First-principles data

| formula | symmetry | system | observed | method | result |
|---|---|---|---|---|---|
| B2PSb | #160 | +3% biaxial strain parallel to (0001) | - | rev-vdW-DF2 | volume 16 Å3/atom |
| B3N2As | I-4m2 | - | - | GGA-PBEsol | Hill-averaged shear modulus GH 223.3 GPa; E_VRH 518.6 GPa; C11 566.4 GPa; C12 57.08 GPa; C13 132.7 GPa |
| Y3Tl2Zn | #164 | - | - | DFT-LDA | volume 24 Å3/atom |
| wurtzite zinc sulfide | #186 | uniaxial strain ∥ [0001]: +0.8% | unstrained ZnS (2H, P63mc): band gap 3.91 eV (2 K, gap at Gamma) | GGA-PBE | calculated direct gap Eg,dir 2.025 eV |
| WVC2 | P-3m1 | - | - | r²SCAN | density of electronic states g(E) within roughly 0.2 eV on either side of the Fermi level 0.631 states/eV per atom; average electron speed at the Fermi level 3.441 10⁵ m/s; Hill-averaged shear modulus GH 215.1 GPa; E_VRH 532.1 GPa; C11 559.0 GPa; C12 128.2 GPa |
| calcium magnesium nitride (CaMg2N2) | #164 | -2.4% biaxial strain parallel to (0001) | - | DFT-LDA | elastic strain energy 13.42 meV atom⁻¹; average in-plane stress (tensile positive) -7.268 GPa |
| B2NAs | #115 | at 3 GPa | - | r²SCAN | lattice parameter a 2.976 Å; unit cell dimension c 4.262 Å; mass density 4.863 g/cm3; average nearest-neighbor distance 1.774 Å; distance from nitrogen to the closest atom in its first coordination shell 1.710 Å; longest center-to-vertex distance in the N coordination polyhedron 1.710 Å |
| B2 BePd | Pm-3m | - | - | GGA-PBEsol | B0 194 GPa |
| NiCoSi2 | P4/mmm | - | - | GGA-PBEsol | volume 11 Å3/atom |
| Ru3OsSi4 | #229 | - | - | PET-OMAD-S (machine-learned potential) | Hill-averaged shear modulus GH 117.7 GPa; E_VRH 306.3 GPa; highest Γ-point phonon frequency of the simulation cell 317.7 cm-1; mixing energy relative to OsSi and RuSi in the Pm-3m structure 2.227 meV atom⁻¹; VRH Poisson's ratio 0.302; vL (polycrystal) 6.393 km s⁻¹ |
| MgPb2S2Se | #139 | - | - | GGA-PBE | volume 26 Å3/atom |
| AlB2-type VB2 | P6/mmm | +6.75% shear strain between [0001] and [11-20] | - | MACE-MPA-0 (machine-learned potential) | elastic strain energy 28.88 meV atom⁻¹; shear stress 17.68 GPa |
| hexagonal lanthanum chloride | - | -1.5% biaxial strain parallel to (0001) | unstrained LaCl3 (P63/m): optical gap 6.53 eV (10 K, luminescence excitation spectrum) | rSCAN | calculated direct gap Eg,dir 4.616 eV |
| GaAl2SbAs2 | #119 | - | - | GGA-PBE | calculated direct gap Eg,dir 0.743 eV |
| D022 NbPd3 | I4/mmm | - | - | r²SCAN | density of electronic states g(E) within roughly 0.2 eV on either side of the Fermi level 0.451 states/eV per atom; average electron speed at the Fermi level 4.751 10⁵ m/s; Drude plasma energy ħω_p averaged over directions 4.511 eV; intraband plasma frequency ωp (E ∥ ab) 4.897 eV; c-axis Drude plasma frequency 3.617 eV; orientationally averaged ρλ figure of merit 13.53 10⁻¹⁶ Ω m² |
| Hg4Te3S | #215 | - | - | Stillinger-Weber (force field) | Hill-averaged shear modulus GH 15.90 GPa; E_VRH 42.90 GPa; highest Γ-point phonon frequency of the simulation cell 321.1 cm-1; mixing energy relative to HgTe and HgS in the F-43m structure 15.33 meV atom⁻¹; VRH Poisson's ratio 0.349; vL (polycrystal) 2.915 km s⁻¹ |
| TaTiC | #156 | - | - | GGA-PBE | E_form -0.7 eV per atom |
| Ti2AlN | P63/mmc | -0.5% biaxial strain in the (0001) plane | - | GGA-PBE | volume 13 Å3/atom |
| bcc molybdenum | - | - | Poisson's ratio 0.32 (isotropic), longitudinal speed of sound 6.286 km/s (sample density 10.09 g/cm3), transverse speed of sound 3350 m/s (bcc), Debye temperature 380 K (bcc, 298 K) | GGA-PBEsol | VRH Poisson's ratio 0.305; vL (polycrystal) 6.568 km s⁻¹; shear sound speed (polycrystalline) 3.478 km s⁻¹; θD from the mean sound velocity 465.6 K |
| MoVC2 | #160 | - | - | PET-MAD-S 1.6 (machine-learned potential) | lowest ω_opt(Γ) (< 0 if imaginary) 125.7 cm-1 |
| BeZn3S4 | #215 | - | - | GGA-PBE | conduction-band effective mass 0.22 m₀ |
| MgTe | Fm-3m | - | MgTe (phase not stated): band gap 3.49 eV | HSE06@PBE | calculated E_gap 1.1 eV |
| GaBP2 | #156 | +2% biaxial strain parallel to (0001) | - | MACE-MPA-0+D3(BJ) (machine-learned potential) | volume 16 Å3/atom |
| Al2PSb | #115 | - | - | DFT-LDA | hole conductivity effective mass (directional harmonic mean) 0.236 m₀ |